Calculated properties

* Bi2MoO6 in P42/mnm: PBE0 calculated largest gap near EF 2.586 eV, calculated energy separation between the highest filled and lowest empty states 2.586 eV [experiment: Bi2MoO6 (Pca21): band gap = 2.7 eV (approximate value)]
* MnFe3Co2 in Cmmm, orthorhombic, (100)-oriented surface, 7.9 Å film: r2SCAN+rVV10 net spin moment 2.63 Bohr magnetons per atom
* LaRhP in P63/mmc: r²SCAN atomic volume 20.6 Å^3/atom
* Ca2CdO3 in Immm, orthorhombic, (001)-oriented surface, 20.0 Å film: r²SCAN E_vac − E_VBM 3.50 eV
* mcbirneyite (Cu3V2O8), Ag_Cu (5-fold site), 1 in 6: PBEsol0 calculated energy separation between the highest filled and lowest empty states 2.617 eV, net spin magnetization integrated over the cell 4 μ_B, largest atomic spin magnetic moment 0.744 μ_B
* Mg2PtSn in P63/mmc, hexagonal, (0001)-oriented surface, 16.9 Å film: PBEsol electron work function 2.67 eV
* TiMo3N4 in P3m1: r²SCAN a 2.848 Å, lattice constant c 22.54 Å
* Ga4Al2AsSb5 in C2, (100) surface, 19.2 Å film: HSE06 electron affinity 3.95 eV
* ordered LiCu3Zr0.5Ti0.5Te4 in F-43m, cubic: r²SCAN formation energy per atom -0.57 eV per atom
* MgZn2Te3 in I-4m2, tetragonal, (100)-oriented surface, 6.5 Å film: MS0 (remark: doubtful: it includes the strain energy of another functional's geometry) surface formation energy 0.35 J/m2
* LiSr4Fe3O12 in Im-3m, cubic, neutral V_O (next to 1 Fe), 40-atom cell, from the pure elements: HSE06 (remark: doubtful: it includes the strain energy of another functional's geometry) defect formation enthalpy ΔHf -1.81 eV
* Ca2Nb2O7 in C2/m, monoclinic, (110)-oriented surface, 10.9 Å film: PBEsol calculated energy gap 3.90 eV [experiment: bulk Ca2Nb2O7 (phase not stated): band gap = 4.3 eV (powder)]
* ordered PbSnSeS0.5Te0.5 in Amm2, orthorhombic: rVV10 (remark: doubtful: the cell and its end members may not have kept one structure) ΔE_mix vs. Amm2 Pb2Sn2S3Te and Amm2 Pb2Sn2Se3Te 4.560 meV/atom
* Sb5Se8 in F-43m, (001) surface, 11.7 Å film: HSEsol calculated energy gap 0.00 eV
* YPo in Fm-3m, cubic: rev-vdW-DF2 bulk modulus B 56 GPa
* Ba2MnB2O6 in C2/m, monoclinic, (100)-oriented surface, 12.5 Å film: HISS (remark: not the ground state) electron affinity 0.62 eV
* CaAuCu4 in F-43m, cubic: MVS N(E) within ~0.4 eV of EF 0.398 states/eV per atom
* Mg5Ga4Al4 in I4/m, tetragonal, (100)-oriented surface, 7.7 Å film: HSE06 (remark: doubtful: it includes the strain energy of another functional's geometry) surface formation energy 0.87 J/m2
* Hf2TiSe2Te4 in C2/m, monoclinic, 2D slab, 1 layer: r2SCAN+D3(BJ) mean nearest-neighbor separation 2.709 Å, vertical height h between the lowest and highest atoms 3.632 Å, a 3.828 Å, lattice parameter b 19.95 Å
* K2ScRuO6 in Fm-3m, cubic, neutral Sc_K, 40-atom cell, from the pure elements: PBEsol defect formation enthalpy ΔHf -4.55 eV
* Ti3Sn in Pm-3m, Pb substituting for Ti, 1 in 24: r²SCAN ΔE_sub 0.82 eV
* WRuNi2 in P4/mmm, tetragonal, neutral Ni_Ru, 32-atom cell: HSE06 N(E) within ~0.4 eV of EF 0.588 states/eV per atom
* Na3HoCl6 in P21/c, (010) surface, 7.2 Å film: PBEsol E_vac − E_VBM 6.38 eV
* AuCu5 in Cmmm, orthorhombic, (100)-oriented surface, 9.2 Å film: rMS-RPBEl (remark: doubtful: the k-mesh, or the interpolation on it, may be too coarse) electron work function 4.41 eV
* ordered Ga0.4Al0.6N in R3m, rhombohedral, neutral V_Ga (site 1 of 2), 40-atom cell: r2SCAN+D3(BJ)-ATM calculated largest gap near EF 1.268 eV, calculated energy separation between the highest filled and lowest empty states 0.455 eV [experiment: Ga0.4Al0.6N (alloy, wurtzite, P63mc): band gap = 4.72 eV (film, 295 K, optical transmission)]
* MgScS2 in R-3m, rhombohedral, (11-20)-oriented surface, 3.6 Å film: mBEEF electron work function 2.86 eV
* Hf3S4Se2 in P31m, trigonal, neutral S_i, 27-atom cell, from the pure elements: LDA (remark: doubtful: it includes the strain energy of another functional's geometry) defect formation enthalpy ΔHf 0.72 eV
* Ti3Ag3S8 in R-3m, neutral Ti-on-Ag antisite (4-fold site), 28-atom cell, from the pure elements: r²SCAN defect formation enthalpy ΔHf -2.71 eV
* ordered LaSe0.5S0.5Te2, 2D slab: r2SCAN+SOC (remark: doubtful) electron work function 4.93 eV
* ZrTeS4 in P2/m, monoclinic, 2D slab, 1 layer: MACE-MPA-0+D3(BJ) (machine-learned potential) formation energy per atom -0.74 eV per atom
* CoTeI in C2/m: LDA+U minimum optical phonon frequency ω_min at the Γ point (imaginary modes negative) 77.90 cm-1
* RbAlPH in P63mc, hexagonal, Sn_P, 1 in 18: r2SCAN+rVV10 net spin magnetization integrated over the cell 1 μ_B, largest atomic spin magnetic moment 0.251 μ_B